Simulation summary

formula  space group  system  measured  method  remark  result
ZrSeS  No. 164  temperature: 300  -  Boltzmann equation in r²SCAN+rVV10  -  direction-averaged lattice contribution to the thermal conductivity at 300 K from Boltzmann transport theory at the r2SCAN level 8.98 W m⁻¹ K⁻¹; lowest directional κL at 300 K (r2SCAN, phonon BTE) 1.53 W m⁻¹ K⁻¹; ratio of the largest to the smallest principal lattice thermal conductivity at 300 K in r2SCAN with van der Waals interactions 8.3; mean phonon Γ/ω (r2SCAN+vdW, 300 K) 3.1 %; ratio of coherence conductivity κc to total lattice thermal conductivity κL at 300 K (BTE with the r2SCAN functional) 1.27 %
Zn2InSbO6  R3  -  -  r²SCAN  -  ρ 6.79 g cm⁻³; E_hull (compound itself excluded from the hull) 13 meV/atom; cohesive energy 4.17 eV/atom
ZrWMo  Imma  (211) surface  -  r²SCAN  -  work function 3.9 eV
Sr2GeO4 (strontium orthogermanate)  No. 139  -  -  r²SCAN  -  total magnetic moment per atom 0.0 μ_B/atom
Ca2V2O7 (calcium pyrovanadate)  No. 2  -  -  r²SCAN, without spin-orbit coupling, over all directions  or more  electron effective mass 50.00 mₑ
Zr2Co2Pb(1 1 1) slab  No. 127  -  -  r²SCAN  -  γ_surf 1.7 J/m2
polar orthorhombic zirconia  -  -  ZrO2 (phase not stated): band gap 5.8 eV (gate oxide)  r²SCAN+rVV10  -  computed band-gap energy 4.4 eV
ReBe2  P63/mmc  -  -  r²SCAN, with independent particles  -  extinction coefficient κ of the film at a wavelength of 193 nm 1.98; 193 nm refractive index (RI) of the film 1.57; film thickness required to reach an optical density of 3 at 193 nm 55 nm
Ti2AsTe2  R-3m  -  -  derived from Eliashberg theory (on r²SCAN's linear response, with PBEsol's spin-orbit correction)  -  Bc(0 K) 0 mT
ScTi2Cu4  No. 139  -  -  r²SCAN  -  E_f -0.2 eV/atom
Nb2Ge  No. 140  spin-orbit: if heavy  -  r²SCAN  -  logarithmic average phonon frequency ω_log in r2SCAN, including any spin-orbit correction 16.5 meV; r2SCAN London penetration depth λL in the clean limit, including any SOC correction 78 nm; ξ0 (clean limit, r2SCAN + any SOC correction) 49 nm; spread of the SC gap Δ(k) over the FS (r2SCAN, incl. any SOC correction) 78 %; λ × mean-squared phonon energy from r2SCAN (SOC correction included, if any) 251 meV²
Hg4BeS5  No. 82  -  -  r²SCAN+rVV10  -  bulk modulus B0 68 GPa
BaSe3 (barium triselenide)  No. 113  -  band gap 1.6 eV (powder, optical absorption edge)  G₀W₀@r²SCAN  -  electron energy at the onset of rapid impact ionization from G0W0 6.01 eV; computed Eg (G0W0, as used in the ionization rates) 2.31 eV; G0W0 onset of fast hole-initiated impact ionisation 4.2 eV; G0W0 electron lifetime at 15 eV above the CBM 0.59 fs
wurtzite AlN  P63mc  -  -  G₀W₀@r²SCAN  -  computed Eg^dir (G0W0+SOC) 6.41 eV; lowest direct bandgap relative to the fundamental bandgap (one-shot GW with spin-orbit interaction) 0.00 eV
Ca3SnF2  No. 62  temperature: 600, bands: hse06, carriers: holes, doping: 19  -  AMSET without the carriers' screening of phonons (r²SCAN's bands fitted to HSE06's, with spin-orbit coupling)  -  μh (AMSET, 600 K) 2 cm²/Vs; AMSET hole mobility along the second-best axis at 600 K 2 cm²/Vs; polar optical phonon (POP) fraction of intrinsic hole scattering at 600 K 93 %; inverse hole lifetime due to polar phonons in the impurity-free crystal at 600 K 427.2 per ps; AMSET-calculated mobility at 600 K for a hole concentration of 10¹⁹ cm⁻³ 2 cm²/Vs; σ (p = 10¹⁹ cm⁻³, 600 K, AMSET) 3 S/cm
Cu2VO3(AsO4)  Cc  -  -  r²SCAN+U  -  total magnetic moment per atom 0.0 μ_B/atom
Hf3CSb  Cmcm  -  -  r²SCAN with the coupling to phonons  -  γ (r2SCAN) 6.18 mJ/(mol K²)
Ba4PdO6  R-3c  -  -  r²SCAN  -  max. principal κL (300 K, BTE, r2SCAN) 3.25 W m⁻¹ K⁻¹
2H-copper aluminum oxide  No. 194  -  CuAlO2 (delafossite, R-3m): thermal conductivity 3.5 W/(m K) (298 K)  Boltzmann equation in the hybrid HSE06  -  HSE06 coherence fraction κC/(κP + κC) at 300 K 0.40 %; ratio of maximum to minimum directional lattice thermal conductivity at 300 K from the Boltzmann transport equation with HSE06 1.53; lowest directional lattice thermal conductivity at 300 K from the Boltzmann transport equation with HSE06 51.42 W m⁻¹ K⁻¹; mean relative phonon linewidth at 300 K (HSE06) 0.7 %; orientationally averaged κph at T = 300 K from the BTE with HSE06 force constants 60.58 W m⁻¹ K⁻¹
MgMoN2  No. 194  -  -  G0W0 with spin-orbit coupling  -  computed band-gap energy 1.3 eV
W5Ge3  No. 140  -  -  r²SCAN  -  width of the photon-energy interval showing hyperbolic behaviour 0.00 eV; chroma C* 3; CIELAB L* 77.4; a* (+ red, − green) 2; CIELAB b* -2; minimum principal-axis plasma energy ħω_p,min 3.33 eV
Cd3ZnS4  P-43m  -  -  r²SCAN+rVV10  -  computed band-gap energy 1.7 eV
SrB4O7  Pmn21  -  optical gap 10.33 eV (orthorhombic Pmn21, optical absorption edge), density 4 g/cm³  HSE  -  computed smallest direct band-gap energy Eg,dir 9.56 eV; computed band gap in the presence of spin-orbit coupling 9.18 eV; ρ 4.02 g cm⁻³; E_hull (compound itself excluded from the hull) -6 meV/atom
BaSn3  No. 194  -  -  r²SCAN  -  ρ 6.34 g cm⁻³; E_hull (compound itself excluded from the hull) 26 meV/atom; cohesive energy 3.42 eV/atom; density of states at the Fermi level 0.40 per eV per atom